Computed values

Compound & Symmetry & Case & Theory & Remark & Volume [Å³ per atom] & measured \\
\hline
InF3 & R-3c & - & r2SCAN meta-GGA & - & 14.6 & volume = 15.19 Å³/atom (diffraction) \\
LiZnAuSn & F-43m & at a pressure of 3 GPa & DFT-LDA & - & 16.1 & - \\
In4PbSi & R3m & - & MACE-MPA-0 (machine-learned potential) & - & 28.3 & - \\
TaCrCN & P3m1 & - & r2SCAN meta-GGA & - & 9.8 & - \\
Sr2MgWSe6 & I4/m & - & PET-OMAD-S (machine-learned potential) & - & 24.6 & - \\
BaHfO2F2 & R3m & - & GGA-PBE & - & 14.9 & - \\
Nb2Ta3Ru3 & R-3m & at a pressure of 6 GPa & PW91 & - & 16.5 & - \\
RuPt & R-3m & (0001) in-plane biaxial strain of +1% & AM05 & - & 14.3 & - \\
HfGeSi2O8 & I-4m2 & (001) in-plane biaxial strain of -2% & GGA-PBEsol & - & 10.0 & - \\
CdZnO2 & P3m1 & uniaxial strain ε = +2% along [0001] & PET-OMat-S+D3(BJ) (machine-learned potential) & - & 14.3 & - \\
tetragonal BaTiO3 & P4mm & - & r2SCAN meta-GGA & - & 13.0 & volume = 12.81 Å³/atom (298 K, diffraction) \\
alpha-cristobalite SiO2 & P41212 & +2.4% biaxial strain in the (001) plane & Vashishta (force field) & - & 14.0 & unstrained SiO2 (P41212): volume = 14.27 Å³/atom (diffraction) \\
SiGe & R-3m & (10-10) in-plane biaxial strain of +3% & GGA-PBE & - & 23.1 & - \\
TlBiS2 & R-3m & - & r2SCAN meta-GGA & - & 27.3 & volume = 26.59 Å³/atom (295 K, diffraction) \\
FeCoPdNi & Pmmm & - & GGA-PBEsol & - & 11.8 & - \\
PbGe2C & P3m1 & - & r²SCAN+rVV10 & - & 19.2 & - \\
HfSn3O8 & Pmmm & (010) in-plane biaxial strain of +3% & GGA-PBEsol & - & 12.9 & - \\
FeBiO3 & R3c & - & GGA-PBEsol & not the ground state & 11.5 & volume = 12.46 Å³/atom (298 K, diffraction) \\
Gd3Hf2AuBi3 & P63/mcm & - & PBE+U & - & 26.0 & - \\
PbSi7C8 & P3m1 & - & SevenNet-0 (machine-learned potential) & - & 11.4 & - \\
InSc3O6 & R3 & - & SevenNet-0 (machine-learned potential) & - & 12.3 & - \\
WSiC2 & R3m & - & PW91 & - & 11.8 & - \\
HfZrO4 & P-4m2 & (110) in-plane biaxial strain of -0.5% & MACE-MPA-0 (machine-learned potential) & - & 11.4 & - \\
Chevrel-phase NaMo6Se8 & - & - & GFN1-xTB (tight binding) & - & 20.2 & volume = 20.66 Å³/atom (300 K, diffraction) \\